tetragonal EuIrAl4Si2 (space group P4/mmm, #123) was studied in r2SCAN meta-GGA, where its europium 5d occupation number per atom equals 1.9, its occupied Eu 5d band center relative to the Fermi level equals -3.76 eV, its europium 4f occupation number per atom equals 6.8, its occupied Eu 4f band center relative to the Fermi level equals -0.56 eV, its iridium 5d occupation number per atom equals 8.3 and its occupied Ir 5d band center relative to the Fermi level equals -3.56 eV.

Within r2SCAN+U, orthorhombic Cs3CrF7 (space group Pbam, #55) is found to have a m*_DOS (electrons) of 20 m0, an effective DOS Nc (T = 300 K) of 2.2e+21 cm⁻³, a separation between the lowest conduction band and the next one of the same spin of 0.00 eV, a spin splitting between the conduction band edges of 1.47 eV, a hole eff. mass of 3.4 m0 and a density of states effective mass of holes of 16 m0.

Within r2SCAN+rVV10, orthorhombic BiSbS3 (space group Pnma, #62) is found to have a mean atoms-in-molecules (AIM) charge on Bi of 1.36 e, a mean atoms-in-molecules (AIM) charge on Sb of 1.28 e and a mean atoms-in-molecules (AIM) charge on S of -0.88 e.

Within r2SCAN+rVV10, LiTl2YBr6 (space group P21/c) is found to have a main component Vzz of the EFG tensor at Li of -0.01 ×10²¹ V/m², an EFG asymmetry parameter η at the Li site of 0.66, an absolute value of the nuclear quadrupole coupling constant of lithium of 0.0097 MHz, a highest-frequency Li NQR line of 0.0052 MHz, a main component Vzz of the EFG tensor at Tl of -3.79 ×10²¹ V/m² and an EFG asymmetry parameter η at the Tl site of 0.42.

hexagonal MoCo5 (space group P-62m, #189) was studied in r2SCAN meta-GGA, where its real part of the dielectric constant at a wavelength of 633 nm equals 4.8 and its imaginary part of the dielectric function at 633 nm equals 37.

Within r2SCAN+rVV10, monoclinic Y6Sb5Te (space group C2/m, #12) is found to have a bare conduction-electron plasma energy Ep of 3.13 eV, a lowest plasmon energy of 0.81 eV, a width of the transparency window above the plasmon of 0.15 eV, a total solar absorptance of an opaque surface of 62 %, a light transmittance τv of a 10 nm layer of 35 % and an energy width ΔE of the hyperbolic window of 0.00 eV.

Within r2SCAN meta-GGA, tetragonal Ti2Fe2RhPtAl2 (space group P-4m2, #115) is found to have an average volume per atom of 13.5 Å3/atom.

orthorhombic YRuCu (space group Imma, #74) was studied in r2SCAN meta-GGA, where its real part of the dielectric constant at a wavelength of 633 nm equals -2.9 and its imaginary part of the dielectric function at 633 nm equals 27.

When NaN3 (R-3m) is measured, the formation enthalpy is 22 kJ/mol (298 K). beta-NaN3 was studied in r2SCAN meta-GGA, where its formation enthalpy equals -0.13 eV/atom.

Within r2SCAN meta-GGA, orthorhombic La2ScNiIr2Sn3 (space group Amm2, #38) is found to have a 400–700 nm absorption cross section per volume of a sphere in water in the small-particle limit of 12 μm²/μm³ and a 700–1350 nm absorption cross section per volume of a sphere in water in the small-particle limit of 4.0 μm²/μm³.

CaGeF6 (space group R-3) was studied in r2SCAN meta-GGA, where its formation enthalpy equals -3.30 eV/atom.

trigonal Ti4CSb2N (space group P-3m1, #164) was studied in r2SCAN meta-GGA, where its formation enthalpy equals -0.96 eV/atom.

Within r2SCAN meta-GGA, hexagonal Nb3C2As (space group P6_3/mmc, #194) is found to have a Nb 4d projected DOS at the Fermi level (states/eV per Nb atom) of 0.94, a C 2p projected DOS at the Fermi level (states/eV per C atom) of 0.28, an As 4s projected DOS at the Fermi level (states/eV per As atom) of 0.030 and an As 4p projected DOS at the Fermi level (states/eV per As atom) of 0.21.

cubic ScMgAgGa (space group F-43m, #216) was studied in r2SCAN meta-GGA, where its interband imaginary permittivity ε″ at 3 eV equals 19 and its interband imaginary permittivity ε″ at 5 eV equals 6.6.

Within r2SCAN meta-GGA, cubic Rb4SrU3O12 (space group Im-3m, #229) is found to have a m*_DOS (electrons) of 21 m0, an effective DOS Nc (T = 300 K) of 2.5e+21 cm⁻³, a gap to the next-higher conduction band of 0.00 eV, a hole eff. mass of 2.5 m0, a density of states effective mass of holes of 6.2 m0 and a NV (300 K) of 3.9e+20 cm⁻³.

Within HSE06 hybrid DFT, tetragonal C10H6CdN12 (space group I4_1/amd, #141) is found to have a calculated direct gap Eg^dir of 4.43 eV and a calculated SOC-corrected band gap of 4.43 eV.

orthorhombic YThPd2 (space group Amm2, #38) was studied in r2SCAN meta-GGA, where its energy width ΔE of the hyperbolic window equals 0.00 eV and its mean imaginary part of the interband dielectric function from 800 to 2500 nm equals 34.

Within r2SCAN+U, rhombohedral BaCo2(AsO4)2 (space group R-3, #148) is found to have an E_hull of 0.0 meV per atom and a D_calc of 5.19 g/cm³.

trigonal Ag2TiF8 (space group P-3m1, #164) was studied in r2SCAN shifted to the HSE06 gap, where its direct-transition absorption onset at α = 1 × 10⁴ cm⁻¹ equals 2.78 eV, its calculated absorption onset relative to the band gap equals 0.07 eV, its direct-transition absorption onset at α = 10 × 10⁴ cm⁻¹ equals 2.78 eV, its linear absorption coefficient (direct transitions, 589 nm) equals 0.00 per μm and its ideal PCE at 0.5 μm absorber thickness (direct transitions only) equals 7.3 %.

Within r2SCAN meta-GGA, recoil-free γ-ray resonance absorption by neptunium-237 in monoclinic K2PbNpCl8 (space group P2/m, #10) is found to have an isomer shift (IS) at the Np site relative to NpAl2 of -4 mm/s.

Experimentally, BaFe2Se3 (Pnma) has a band gap of 0.25 eV (single crystal, 300 K, optical conductivity onset from reflectivity). monoclinic BaFe2Se3 (space group Pm, #6) was studied in HSE06 hybrid DFT, where its calculated direct gap Eg^dir equals 1.98 eV.

tetragonal KTlCdF4 (space group I4mm, #107) was studied in r2SCAN meta-GGA, where its average electron effective mass equals 0.76 m0.

orthorhombic MgPd2As (space group Pnma, #62) was studied in r2SCAN meta-GGA, where its mean imaginary part of the interband dielectric function from 800 to 2500 nm equals 29.

monoclinic Cs2KFe(CN)6 (space group P2_1/c, #14) was studied in r2SCAN meta-GGA, where its magnetic polarization J equals 0.034 T.